{"formula": "hexagonal WSe2", "sg": "P-6m2", "case": "-3% equibiaxial strain in (0001)", "xc": "rev-vdW-DF2", "theoretical electronic band gap [eV]": 0.97, "experiment": "unstrained WSe2 (2H): band gap = 1.2 eV (indirect, bulk, approximate)"}
{"formula": "monoclinic SrPbBi4O8", "sg": "Cm", "case": "at the lattice parameters of BaSrBi4O8", "xc": "r2SCAN+D3(BJ)", "hole effective mass (harmonic mean over directions) [m_e]": 3.118}
{"formula": "orthorhombic SnIn2Se2Te2", "sg": "Imm2", "xc": "DFT (PBEsol)", "density of states N(E) averaged over approximately EF ± 0.2 eV [states/eV per atom]": 0.335}
{"formula": "monoclinic C10H8N2", "sg": "P2_1/c", "case": "under uniaxial strain of +3% in the [001] direction, other dimensions fixed", "xc": "HSE06+D3", "avg. NN distance rNN [Å]": 1.163, "shortest N–neighbor distance in the first coordination shell [Å]": 1.169, "largest N–ligand distance in the first coordination shell [Å]": 1.169}
{"formula": "cubic Ca3ZnO", "sg": "Pm-3m", "case": "-1% equibiaxial strain in (110)", "xc": "AM05", "volume per atom [Å^3/atom]": 21.4}
{"formula": "tetragonal InScSe2", "sg": "P4/mmm", "xc": "optPBE-vdW", "E_f [eV/atom]": -0.97}
{"formula": "tetragonal ScPt2Ga7", "sg": "I4/mmm", "xc": "DFT (PBEsol)", "volume per atom [Å^3/atom]": 17.1}
{"formula": "triclinic Mg4CdHgTe6", "sg": "P1", "xc": "MACE-MPA-0 (machine-learned potential)", "softest optical mode frequency at q = 0 (negative if unstable) [cm⁻¹]": 27.38}
{"formula": "beta-TeO2", "sg": "Pbca", "case": "under 6 GPa pressure", "xc": "HSE06+D3", "largest Te–ligand distance in the first coordination shell [Å]": 2.114, "volume change [%]": -12.95}
{"formula": "orthorhombic ordered Hf0.5Ti0.5GeO4", "sg": "Imm2", "case": "+1.5% (001) biaxial strain, out-of-plane dimension fixed", "xc": "DFT (r2SCAN)", "remark": "doubtful: two programs disagree under PBEsol", "total energy per atom referenced to zero strain [meV per atom]": 6.438}
{"formula": "C28H20F4N6", "sg": "P21/m", "case": "at 3 GPa", "xc": "PET-OMAD-S+D3(BJ) (machine-learned potential)", "remark": "without LO-TO splitting", "ω_max(Γ) [cm⁻¹]": 3290}
{"formula": "orthorhombic NiPtAgCuAl4", "sg": "Pmm2", "xc": "MS2", "density of states N(E) averaged over approximately EF ± 0.2 eV [states/eV per atom]": 0.270}
{"formula": "cubic ZnGa2Se4", "sg": "Fd-3m", "xc": "DFT (r2SCAN)", "volume per atom [Å^3/atom]": 21.9}
{"formula": "monoclinic Cd2Bi2O7", "sg": "C2/m", "xc": "rMS-RPBEl", "median optical excitation energy [eV]": 2.684}
{"formula": "triclinic C4H12F4O2S2Sn2", "sg": "P-1", "case": "under 1.5 GPa pressure", "xc": "r2SCAN+D3(BJ)-ATM", "volume per atom [Å^3/atom]": 10.6, "experiment": "C4H12F4O2S2Sn2 (P-1) at ambient pressure: volume = 11.90 Å³/atom (100 K, diffraction)"}
{"formula": "hexagonal TiMoInC", "sg": "P6_3mc", "xc": "HSE03", "density of states N(E) averaged over approximately EF ± 0.2 eV [states/eV per atom]": 0.323}
{"formula": "rhombohedral TiAg2Al4", "sg": "R-3m", "xc": "DFT (PBEsol)", "volume per atom [Å^3/atom]": 16.8}
{"formula": "hexagonal Ba6InBiSb", "sg": "P-6", "xc": "r2SCAN+D3(BJ)", "density of states N(E) averaged over approximately EF ± 0.2 eV [states/eV per atom]": 0.905}
{"formula": "CuIr7", "sg": "Fm-3m", "case": "-3% biaxial strain in the (001) plane", "xc": "hybrid DFT (HSE06)", "total energy per atom referenced to zero strain [meV per atom]": 50.72, "average in-plane normal stress (+ tensile, − compressive) [GPa]": -20.11}
{"formula": "tetragonal scheelite LuNbO4", "xc": "DFT (PBEsol)", "volume per atom [Å^3/atom]": 11.7}
{"formula": "triclinic C22H18O2", "sg": "P-1", "case": "under 1 GPa pressure", "xc": "rVV10", "volume change [%]": -6.063}
{"formula": "hexagonal U2NiCdSn2", "sg": "P-6m2", "xc": "DFT (r2SCAN)", "density of states N(E) averaged over approximately EF ± 0.2 eV [states/eV per atom]": 0.892, "spin polarization near the Fermi level [%]": 39.73, "maximum local spin moment [μB]": 2.832}
{"formula": "cubic Cs2NaTiCl6", "sg": "Fm-3m", "case": "under 1.5 GPa pressure", "xc": "SOGGA11", "volume per atom [Å^3/atom]": 33.7}
{"formula": "Mg14Si5O24", "sg": "Pbam", "case": "-1% biaxial strain in the (001) plane", "xc": "DFT (r2SCAN)", "total energy per atom referenced to zero strain [meV per atom]": 2.178, "average in-plane normal stress (+ tensile, − compressive) [GPa]": -3.634}